spinel CoMn₂O₄ by DFT-r2SCAN → maximum magnetic moment on an individual atom 3.29 Bohr magnetons, saturation magnetization 0.78 T, ferromagnetic stabilization energy relative to the lowest competing magnetic order -109 meV per magnetic atom; vs measured: CoMn2O4 (spinel): saturation moment per atom = 0.014 μB (4 K)
ytterbium manganese oxide YbMnO₃ (Pnma) by r²SCAN+U (remark: the magnetic order is undecided) → maximum magnetic moment on an individual atom 3.30 Bohr magnetons, saturation magnetization 0.64 T, modulus of the electron spin polarization P(EF) 100 %, ferromagnetic stabilization energy relative to the lowest competing magnetic order -10 meV per magnetic atom; vs measured: YbMnO3 (hexagonal manganite, P63cm): ordered moment = 3.32 μB (single crystal, for Mn, 30 K, single-crystal neutron diffraction)
lithium iron indium oxide Li₂FeInO₄ (I4̄m2) by r²SCAN+U → maximum magnetic moment on an individual atom 3.96 Bohr magnetons, saturation magnetization 0.00 T, ferromagnetic stabilization energy relative to the lowest competing magnetic order -174 meV per magnetic atom
Fe₂P₃O₁₀ (P2₁/m) by r²SCAN+U → maximum magnetic moment on an individual atom 3.76 Bohr magnetons, saturation magnetization 0.00 T, ferromagnetic stabilization energy relative to the lowest competing magnetic order -6 meV per magnetic atom